Calculated properties

[r²SCANh] PbCaF4 in I41/amd: atomic volume = 15.3 Å3/atom
[PBEsol+D3(BJ)] chalcopyrite AgAlSe2 in I-42d, at 1 GPa: atomic volume = 23.0 Å3/atom; vs experimental value: AgAlSe2 (I-42d) at ambient pressure: volume 23.83 Å³/atom (diffraction)
[PET-OMat-S (machine-learned potential)] Ag4Zn2Ga in Cmmm: atomic volume = 17.7 Å3/atom
[DFT-r2SCAN] ordered Ga0.25Al0.75Sb0.25As0.75 in Pmm2: atomic volume = 24.3 Å3/atom
[DFT-PBEsol] Be2ZnCdSe4 in I-4: atomic volume = 20.5 Å3/atom
[r²SCAN+D3(BJ)] Sc2CF2 in P-3m1: atomic volume = 12.2 Å3/atom
[r²SCAN-L] Ca3Sn2PbTe6 in C2/m: atomic volume = 32.9 Å3/atom
[OFR2] HfZrZnIn in I4/mmm: atomic volume = 19.3 Å3/atom
[DFT-PBEsol] MgGa2GeN4 in I-4: atomic volume = 11.5 Å3/atom
[r²SCAN+SOC] SrCaNb2B8 in Immm: atomic volume = 10.8 Å3/atom
[r²SCAN+SOC] AgLaCu in P4/nmm: atomic volume = 22.7 Å3/atom
[DFT-PBEsol] ferroelectric orthorhombic hafnium(IV) oxide: atomic volume = 11.0 Å3/atom; vs experimental value: HfO2 (P21/c): volume 11.53 Å³/atom (diffraction)
[DFT-PBEsol] HP3-silicon(IV) sulfide, (100) in-plane biaxial strain of +0.8%: atomic volume = 22.0 Å3/atom; vs experimental value: unstrained SiS2 (I-42d): volume 21.34 Å³/atom (diffraction)
[DFT-HSE06] ScRhS in F-43m: atomic volume = 16.9 Å3/atom
[PET-OMAD-S (machine-learned potential)] MoPt2-type WPt2, ε_[100] = -2.25%, uniaxial: atomic volume = 14.8 Å3/atom
[DFT-HSE06] Ti6Fe4ZnIn in I4/mmm: atomic volume = 14.1 Å3/atom
[PET-OMat-S+D3(BJ) (machine-learned potential)] ordered HgS0.4Se0.6 in R3m: atomic volume = 28.0 Å3/atom
[DFT-PBEsol] IrCuGa4 in I422: atomic volume = 15.2 Å3/atom
[HISS] TaNiAl2 in P4/mmm: atomic volume = 14.0 Å3/atom
[DFT (LDA)] ordered HgSe0.5Te0.5 in R3m: atomic volume = 25.0 Å3/atom
[DFT-PBEsol] Ag2SnSeSTe in Cc: atomic volume = 27.4 Å3/atom
[PET-OMAD-S (machine-learned potential)] ordered Ba0.5Sr0.5AgP in P-3m1: atomic volume = 23.8 Å3/atom
[mBEEF] ordered Rb0.6Li0.4I in Immm: atomic volume = 39.9 Å3/atom
[Stillinger-Weber (force field)] ordered Cd0.25Hg0.75Te in R3m, at 1 gigapascals: atomic volume = 33.0 Å3/atom
[DFT-r2SCAN] Ti5WAu2 in P-4m2: atomic volume = 16.2 Å3/atom
[r²SCAN+D3(BJ)] ordered Zr0.5Ti0.5F2 in Pm: atomic volume = 12.6 Å3/atom
[DFT-PBEsol] Li2SrSiO4 in I-42m: atomic volume = 11.0 Å3/atom
[PET-OMAD-S (machine-learned potential)] ScGaAl2N4 in Cmmm, +0.75% uniaxial strain along [100]: atomic volume = 9.4 Å3/atom
[r²SCAN+SOC] In5AlAs2Sb4 in P3m1, -2% biaxial strain in the (0001) plane: atomic volume = 31.0 Å3/atom
[HSE12] C11b Cr2Al, ε_[100] = -1%, uniaxial: atomic volume = 12.1 Å3/atom
[DFT-PBEsol] Ta4Cr in I4/m: atomic volume = 16.4 Å3/atom
[DFT-PBEsol] rutile magnesium difluoride, starting from orthorhombic Pnnm: atomic volume = 10.9 Å3/atom; vs experimental value: volume 10.73 Å³/atom (diffraction)